1. Cd4SSeTe2 (I-42m, #121): DFT (PBEsol) volume 30.1 A^3/atom
2. Ta2SrO6 (C2/m, #12): r2SCAN meta-GGA volume 14.8 A^3/atom [lab value: Ta2SrO6 (Pnma): volume 13.12 Å³/atom (diffraction)]